Simulation summary

At the r2SCAN meta-GGA level, Mn2NiAl [No. 119] shows a Fermi-level density of states of 0.35 per eV per atom.
According to r2SCAN meta-GGA, Ho2Si4CN6 [No. 14] (remark: 4f levels left out) has a computed Eg^dir of 3.72 eV.
According to r2SCAN meta-GGA, TbAl2Si2 [No. 164] has a mean atomic volume of 20.0 A^3/atom. In experiments on it, the volume is 20.00 Å³/atom (diffraction).
According to r2SCAN meta-GGA, SrLaMg4 [No. 216] has a La 5d orbital occupancy per atom of 3.0, a centre of gravity of the occupied La 5d states with respect to the Fermi energy of -1.01 eV, a La 4f orbital occupancy per atom of 0.1 and a centre of gravity of the occupied La 4f states with respect to the Fermi energy of -0.56 eV.
At the r2SCAN+rVV10 level, Cs2CaPuBr6 [Fm-3m] shows a mean atomic volume of 38.3 A^3/atom.
According to r2SCAN meta-GGA, Zr6O [No. 162] has an ε2^inter(0.5 eV) of 51, an ε2^inter(0.75 eV) of 47, an ε2^inter(1 eV) of 37, an ε2^inter(1.25 eV) of 34, an ε2^inter(1.5 eV) of 34 and an ε2^inter(2 eV) of 26.
According to r2SCAN+rVV10, Ba3Al2Sb4 [No. 62] has a compression modulus of 33 GPa.
According to r2SCAN meta-GGA, YTi [Pbcm] has a mean Bader charge on yttrium atoms of 0.89 e and a mean Bader charge on titanium atoms of -0.89 e.
At the r2SCAN meta-GGA level, Y2Pt3Ge [No. 166] shows an ε2^inter(0.5 eV) of 74, an ε2^inter(0.75 eV) of 49, an ε2^inter(1 eV) of 28, an ε2^inter(1.25 eV) of 27, an ε2^inter(1.5 eV) of 22 and an ε2^inter(2 eV) of 15.
At the r2SCAN+rVV10 level, NiBi4 [No. 125] shows a N_3d(EF) of Ni in states/(eV·Ni atom) of 0.55, a N_6s(EF) of Bi in states/(eV·Bi atom) of 0.042 and a N_6p(EF) of Bi in states/(eV·Bi atom) of 0.41.
At the r2SCAN+rVV10 shifted to the HSE06 gap level, C16H13NO4S [No. 2] shows a refractive index in the long-wavelength limit of 1.84, an electronic part of the relative permittivity (εel) of 3.40, a real refractive index (589 nm) of 1.92, an optical birefringence (λ → ∞) of 0.375, a birefringence Δn at 589 nm of 0.467 and a Vd of 13.
According to r2SCAN meta-GGA, La4PdZn3 [No. 123] has an ε2^inter(0.5 eV) of 62, an ε2^inter(0.75 eV) of 53, an ε2^inter(1 eV) of 36, an ε2^inter(1.25 eV) of 25, an ε2^inter(1.5 eV) of 23 and an ε2^inter(2 eV) of 18.
At the r2SCAN meta-GGA level, CaAu2Ga3 [C2/m] shows a Fermi-level density of states of 0.34 per eV per atom.
At the r2SCAN+rVV10 level, LaAt4 [No. 2] shows an avg. Bader vol. (La) of 23.6 Å³ and an avg. Bader vol. (At) of 50.9 Å³.
At the r2SCAN+rVV10 level, C18S2F10 [P-1] shows a formation energy relative to the convex hull of 278 meV/atom, an atomisation energy per atom of 5.70 eV per atom and a density of 2.21 g cm⁻³.
According to r2SCAN+rVV10, Na2DyTmTe4 [No. 10] has an E_f of -1.56 eV per atom.
At the HSE06 hybrid DFT level, Cs6NbP4 [No. 186] shows a computed Eg^dir of 0.21 eV.
At the r2SCAN+rVV10 level, C12H12N4O8P2Zn2 [No. 14] shows a mean atomic volume of 9.6 A^3/atom. Measurements on it find a volume of 10.00 Å³/atom (100 K, diffraction).
At the r2SCAN meta-GGA level, Zr2TiNi2Pd2As4 [Pm] shows a principal EFG component Vzz at the Ti site of -1.33 ×10²¹ V/m², an asymmetry parameter of the electric field gradient at Ti of 0.47, a magnitude of e²qQ/h at the Ti site of 7.93 MHz and a highest-frequency Ti NQR line of 1.66 MHz.
At the r2SCAN meta-GGA level, CsPO2S [No. 14] shows a S 3p orbital occupancy per atom of 4.7 and a normalized first moment of the occupied S 3p projected density of states about the VBM of -0.96 eV.
According to r2SCAN+U, CsTl2NpCl6 [No. 14] has a Cs 5p orbital occupancy per atom of 6.0, a normalized first moment of the occupied Cs 5p projected density of states about the VBM of -8.16 eV, a Tl 6s orbital occupancy per atom of 1.9, a normalized first moment of the occupied Tl 6s projected density of states about the VBM of -4.44 eV, a Tl 6p orbital occupancy per atom of 0.7 and a Np 6d orbital occupancy per atom of 1.6.
According to r2SCAN meta-GGA, La2Rh3AgGe4 [No. 115] has a principal EFG component Vzz at the La site of 4.47 ×10²¹ V/m², an asymmetry parameter of the electric field gradient at La of 0.69, a magnitude of e²qQ/h at the La site of 22.3 MHz, a highest-frequency La NQR line of 4.53 MHz, a principal EFG component Vzz at the Ag site of 4.87 ×10²¹ V/m² and an asymmetry parameter of the electric field gradient at Ag of 0.00.
At the r2SCAN+U level, Ca2CrAsO6 [No. 11] shows an E_f of -2.52 eV per atom.
According to r2SCAN meta-GGA, V3Co3Ga2 [R3m] has an avg. Bader vol. (V) of 10.5 Å³, an avg. Bader vol. (Co) of 13.3 Å³ and an avg. Bader vol. (Ga) of 13.3 Å³.